When ordered MnAl1.5Ga1.5 (space group Cmm2, no. 35) is calculated with PET-OMat-S (machine-learned potential), the cell volume per atom is 14.4 Å³ per atom.
We ran DFT (PBEsol) on NiFe3 (space group P2/m, no. 10) and found that its cell volume per atom is 11.0 Å³ per atom.
We ran r2SCAN meta-GGA on Ta3NbRu4 (space group I4/mmm) (-1.6% uniaxial strain along [110]) and found that its cell volume per atom is 15.7 Å³ per atom.
When AlGa2In4As7 (space group C2, no. 5) ((001) plane strained biaxially by -1.6%) is calculated with r2SCAN meta-GGA, the cell volume per atom is 25.4 Å³ per atom.
When CsNa2Bi (space group Fm-3m) is calculated with r2SCAN meta-GGA, the cell volume per atom is 34.5 Å³ per atom.
We ran HSE06 hybrid DFT on YScAsSb (space group R3m, no. 160) and found that its cell volume per atom is 24.8 Å³ per atom.
When Al3Sc2SiGe (space group P-1, no. 2) is calculated with r2SCAN meta-GGA, the cell volume per atom is 17.3 Å³ per atom.
We ran r2SCAN meta-GGA on HfSb (space group Fm-3m, no. 225) and found that its cell volume per atom is 24.2 Å³ per atom.
We ran SevenNet-0 (machine-learned potential) on InAlGa4N6 (space group R3, no. 146) ((11-20) plane strained biaxially by -1%) and found that its cell volume per atom is 12.0 Å³ per atom.
We ran OFR2 on Zn4Mg6Sr (space group P-6m2, no. 187) and found that its cell volume per atom is 20.6 Å³ per atom.
When ordered SnTaTe0.25Se0.75 (space group I4mm, no. 107) ((001) plane strained biaxially by -1%) is calculated with HSE06+D3(BJ), the cell volume per atom is 21.1 Å³ per atom.
When Hg4CdZnS2Se4 (space group Cm, no. 8) ((100) plane strained biaxially by +4.5%) is calculated with vdW-DF2, the cell volume per atom is 32.1 Å³ per atom.
When Zn7Ta (space group Fm-3m, no. 225) is calculated with OFR2, the cell volume per atom is 14.6 Å³ per atom.
When RhFeNd2O6 (space group P4/mmm, no. 123) is calculated with PET-OMat-S (machine-learned potential), the cell volume per atom is 12.2 Å³ per atom.
In experiments on Ti3C2Si (P63/mmc) at ambient pressure, the volume is 11.89 Å³/atom (diffraction). When Ti3C2Si MAX phase (under an applied pressure of 1.5 GPa) is calculated with HSE06 hybrid DFT, the cell volume per atom is 11.7 Å³ per atom.
When Tl2ScLuSe4 (space group P2/m, no. 10) is calculated with r2SCAN meta-GGA, the cell volume per atom is 27.2 Å³ per atom.